Formula	Symmetry	Method	Remark	Formation energy per atom [eV/atom]	experimental value
TiCrC2	P4/mmm	LDA	doubtful	-0.35	-
PtSe₂Te₂V	No. 6	PBE+D3(BJ)	-	-0.36	-
Ga₂Ge₂S₅	No. 164	rev-vdW-DF2	-	-0.51	-
BeInN	No. 14	PET-MAD-S 1.6 (machine-learned potential)	-	-0.47	-
MgAg6Cl8	Fm-3m	GGA-PBEsol	-	-0.73	-
Hf₂N₄NbZr	No. 65	GGA-PBE	doubtful: it includes the strain energy of another functional's geometry	-1.55	-
AuBiCl₄	No. 12	PET-OMat-S+D3(BJ) (machine-learned potential)	-	-0.81	-
RuCoNiGe6	P3m1	r²SCAN	doubtful: it includes the strain energy of another functional's geometry	-0.06	-
HfNbO₆Ti	No. 44	MACE-MPA-0 (machine-learned potential)	-	-3.02	-
Pb2MgS2Se	P3m1	revPBE	-	-0.73	-
C₃CrN₃Ta₅	No. 44	PET-OMat-S (machine-learned potential)	-	-0.61	-
HfVN2	P-6m2	GGA-PBE	doubtful: it includes the strain energy of another functional's geometry	-1.16	-
CNb₂P	No. 156	WC	doubtful: it includes the strain energy of another functional's geometry	-0.10	-
MgO₄Sn₂Zn	No. 99	rVV10	-	-1.64	-
Ag₂BaO₂	No. 164	GGA-PBE	-	-0.94	-
PbS₂Se₂Ti	No. 156	rev-vdW-DF2	-	-0.62	-
CuGaSi	P4/nmm	GGA-PBE	-	0.08	-
AsGaInSb	No. 25	PET-OMAD-S (machine-learned potential)	-	-0.14	-
NbS₅Ta	No. 63	GGA-PBE	-	-0.52	-
CoRuSn₂	No. 191	GGA-PBEsol	-	-0.05	-
SSeTe₆V₄	No. 156	PET-OMat-S (machine-learned potential)	doubtful: it includes the strain energy of another functional's geometry	-0.41	-
B₂C₆Rb	No. 38	PET-OMat-S (machine-learned potential)	-	-0.08	-
CaO₆Ta₂	No. 136	GGA-PBEsol	-	-3.03	-
Sr2FeO3F	P4/nmm	PBE+U	-	-2.91	-
GeO₄V	No. 65	GGA-PBE	-	-1.95	-
BN₂Sc	No. 156	PW91	doubtful: it includes the strain energy of another functional's geometry	-0.73	-
La4CoZnO8	Cmmm	PBE+U	-	-3.11	-
NbO₅Ta	No. 107	r²SCAN	doubtful: it includes the strain energy of another functional's geometry	-2.76	-
NbPtSSe3	P3m1	RPBE	doubtful: it includes the strain energy of another functional's geometry	-0.48	-
Al₂Ni₇Sn₂	No. 187	revTPSS	doubtful: it includes the strain energy of another functional's geometry	-0.28	-
TiMoN2	P-3m1	GGA-PBE	-	-0.99	-
D023 Al₃Zr	No. 139	GGA-PBEsol	-	-0.51	formation enthalpy -196 kJ/mol (Knudsen effusion)